{"formula": "CsCuO", "sg": "I4/mmm, #139", "xc": "r²SCAN", "volume per atom [Å³ per atom]": 24, "expt.": "CsCuO (Ama2): volume 25.60 Å³/atom (diffraction)"}
{"formula": "Ag2O3", "sg": "Fdd2, #43", "case": "(311) facet", "xc": "r²SCAN", "remark": "may be polar", "surface energy per unit area [J/m2]": 0.9}